Computed values

compound & symmetry & case & expt. & theory & calculated band gap [eV] \\
\hline
TiRuTe & F-43m & - & - & GGA-PBE & 0.8 \\
Mg3SSeTe & P3m1 & +1% uniaxial strain along [11-20], other dimensions held & - & HSE06@PBE & 2.1 \\
half-Heusler TiPtGe & F-43m & - & - & HSE06 hybrid DFT & 1.7 \\
SnI$_{2}$ & R$\bar{3}$m, rhombohedral & fixed PbI$_{2}$ cell & unstrained SnI2 (C2/m): band gap 2.4 eV & PBE0 & 3.0 \\
PbI$_{2}$ & - & 2D sheet & - & vdW-DF-cx & 2.7 \\
γ-NaFeO$_{2}$ & - & - & - & HSEsol & 4.5 \\
SrPbTi$_{2}$O$_{6}$ & I4mm, tetragonal & - & Pb0.5Sr0.5TiO3 (alloy): optical gap 3.55 eV (film) & r2SCAN meta-GGA & 2.4 \\
CsHgBr3 & Pm-3m & -3% uniaxial strain along [111] & unstrained CsHgBr3 (trigonal noncentrosymmetric, P32): band gap 3.0 eV (powder, UV-vis diffuse reflectance) & LAK & 0.0 \\
Hf$_{3}$ZrO$_{8}$ & P$\bar{4}$m2, tetragonal & (100) biaxial strain, ε = -1% & - & GGA-PBE & 4.3 \\
WMoSe3Te & P3m1 & -4.5% uniaxial strain along [1-100] & - & GGA-PBEsol & 0.5 \\
In$_{2}$B$_{4}$N$_{3}$P$_{3}$ & Amm2, orthorhombic & - & - & HSE06@PBE & 1.3 \\
YAlGa$_{4}$N$_{6}$ & Cm, monoclinic & - & - & GGA-PBEsol & 2.1 \\
anti-CdI2-type Ti$_{2}$O & P$\bar{3}$m1, trigonal & ε$_{biax}$ = -4.5% in the (0001) plane, all other strains zero & - & GGA-PBE & 0.0 \\
Ag$_{9}$In$_{2}$Sn & P2/m, monoclinic & - & - & GGA-PBEsol & 0.0 \\
MoAu$_{7}$ & Im$\bar{3}$m, cubic & - & - & GGA-PBEsol & 0.0 \\
ZrTaC$_{2}$ & P4/mmm, tetragonal & under +2.25% shear between [001] and [110] & - & GGA-PBE & 0.0 \\